Au₂MgGeS₃Se in Cm / PBEsol / theoretical band gap: 0.50 eV
Ag₂WSe₄ in I-42m, isolated sheet, 1 monolayer / r2SCAN / electron affinity: 3.98 eV
Mg₅Pd₄In₄ in P-1, neutral Mg-on-In antisite, cell size N_atoms = 26 / HSE06 (remark: doubtful) / density of states within about 0.4 eV of the Fermi level: 0.223 states/eV per atom
(100) K₂MgSnTe₄ surface in I-42m, 4.3 Å thin film / PBEsol / theoretical band gap: 1.72 eV
MnO₂ in Fd-3m / GAM (remark: not the ground state) / largest spin moment on one atom: 3.129 μB [experiment: MnO2 (P42/mnm): ordered moment 2.34 μB (for Mn)]
(11-20) Zr₃N₂ surface in R3m, 9.6 Å thin film / HISS / work function: 3.29 eV
HfSeHBr in R3m, isolated sheet, 2-layer slab / BEEF-vdW (remark: doubtful) / electron affinity: 5.33 eV
(001) SnHgS₂ surface in P-1, 9.2 Å thin film / HSE06 / theoretical smallest direct gap: 1.325 eV
La₂Au₂Al in P4/mbm / SevenNet-l3i5 (machine-learned potential) (remark: doubtful: it relaxed to a cell whose proportions differ from the given one's by over 8%) / lowest optical phonon at the zone centre (negative if imaginary): 24.52 cm⁻¹
Ta4VMo, (110) film, about 9 Å thick / HSE06 / work function: 4.87 eV
(110) V₃Mo surface in Fm-3m, 8.5 Å thin film / r2SCAN+SOC (remark: doubtful: it includes the strain energy of another functional's geometry) / surface energy: 2.69 J/m²
(110) HfNbMnCo surface in F-43m, 6.5 Å thin film / HSE06 / net magnetic moment: 0.76 μB per atom
(010) Ca₂Pd₂Ga surface in C2/c, 11.3 Å thin film / PBEsol / density of states within about 0.2 eV of the Fermi level: 0.480 states/eV per atom
Ga₈Te₃Se₄S in Pm, neutral S-on-Te antisite (site 2 of 3), cell size N_atoms = 32 / r2SCAN+D3(BJ) / theoretical widest gap near the Fermi level: 1.092 eV / theoretical gap between filled and empty levels: 1.092 eV
WTi₇Si₅Ge₃ in Pm / r2SCAN-L / density of states within about 0.4 eV of the Fermi level: 0.598 states/eV per atom
(11-20) ThCd₂ surface in P6/mmm, 12.5 Å thin film / HSE06 (remark: doubtful: it includes the strain energy of another functional's geometry) / surface energy: 0.96 J/m²
PtPd₃Ni₄ in I4/mmm / PET-OMat-S (machine-learned potential) / formation energy: -0.01 eV per atom
(11-20) Rb₄SSe surface in R-3m, 5.5 Å thin film / PBEsol+D3(BJ) / theoretical band gap: 1.64 eV
Nb₃S₅ in P1, Zr atom occupying a Nb lattice site (site 3 of 6), site fraction 1/12 / r2SCAN / lattice constant a: 5.863 Å / lattice constant b: 7.151 Å / lattice constant c: 7.960 Å / mean distance from the doped site to its 6 nearest neighbours: 2.564 Å / change in volume per atom: 1.230 %
InSbTe₄ in C2/m / PBEsol (remark: without LO-TO splitting) / highest zone-center phonon frequency: 142 cm⁻¹
PtAgGa₂ in Pmc2₁ / PBEsol / bulk modulus: 115 GPa
cubic ZrAl₃, Hf atom occupying a Zr lattice site, site fraction 1/8 / r2SCAN / substitution energy: 0.40 eV
Co₂PtTe₆ in P-31m / EV93 / density of states within about 0.2 eV of the Fermi level: 0.503 states/eV per atom
SiP in Pnnm / SCAN / onset of strong absorption (10 per μm): 1.938 eV / reflectance at 589 nm: 39.19 % / refractive index at 589 nm: 4.188 / extinction coefficient at 589 nm: 0.795 / refractive index at 193 nm: 1.550 / extinction coefficient at 193 nm: 2.748
Mo₃S₃Br in R-3 / r2SCAN+SOC / density of states within about 0.4 eV of the Fermi level: 0.559 states/eV per atom
Ta₃NbCo₂Si₄ in C2 / PBEsol (remark: doubtful: it relaxed to a cell whose proportions differ from the given one's by over 8%) / theoretical band gap: 0.00 eV
CoO₈Cl₂ in R-3, isolated sheet, 1 monolayer / HISS / ionization potential: 10.35 eV
MoCoNi2 in Cmcm / OFR2 (remark: doubtful: it includes the strain energy of another functional's geometry) / formation energy: -0.05 eV per atom
Sr₂AuIn₇ in Cmm2, Eu atom occupying a Sr lattice site (next to 16 In), site fraction 1/6 / r2SCAN / density of states within about 0.4 eV of the Fermi level: 0.361 states/eV per atom / spin polarisation near the Fermi level: 21.57 % / net spin moment of the cell: 6.968 μB / largest spin moment on one atom: 7.009 μB
VPd₁₄Ga in P4/mmm, neutral vanadium-on-Pd antisite (site 5 of 5), 32 atoms per supercell, pure elements as reference / r2SCAN / formation energy: -0.93 eV
Pt₂CuGa in P4/mmm, Au atom occupying a Pt lattice site, 12.5% Au-doped / r2SCAN / density of states within about 0.4 eV of the Fermi level: 0.202 states/eV per atom
Sc₃Pt₂Al in C2/m / HSE06 / density of states within about 0.4 eV of the Fermi level: 0.484 states/eV per atom